## SiWO5 (space group Pm)
DFT (PBE) results
remark: doubtful: it includes the strain energy of another functional's geometry
energy of formation: -2.2 eV/atom

## orthorhombic ordered Ba₀.₅Sr₀.₅Hf₀.₅Zr₀.₅O₃ (space group Pmmm, No. 47)
DFT (r2SCAN) results
remark: doubtful: it includes the strain energy of another functional's geometry
energy of formation: -3.7 eV/atom

## InP (space group R-3m)
PET-OMat-S+D3(BJ) (machine-learned potential) results
energy of formation: -0.1 eV/atom
observed: InP (F-43m): formation enthalpy -75 kJ/mol (298 K, thermochemical tables)

## rhombohedral InGaNSb (space group R3m, No. 160)
DFT (PBE) results
energy of formation: 0.1 eV/atom

## CuCo5Se8 (space group F-43m)
DFT (PBE) results
remark: doubtful: it includes the strain energy of another functional's geometry
energy of formation: -0.3 eV/atom

## orthorhombic copper zinc fluoride CuZnF₄ (space group Cmmm, No. 65)
SevenNet-0 (machine-learned potential) results
energy of formation: -1.9 eV/atom

## tetragonal ordered CuGa₁.₅Al₁.₅ (space group P-4m2, No. 115)
WC results
remark: doubtful: it includes the strain energy of another functional's geometry
energy of formation: 0.0 eV/atom

## rhombohedral ruthenium cobalt silicide RuCoSi₄ (space group R-3m, No. 166)
DFT (PBE) results
energy of formation: -0.3 eV/atom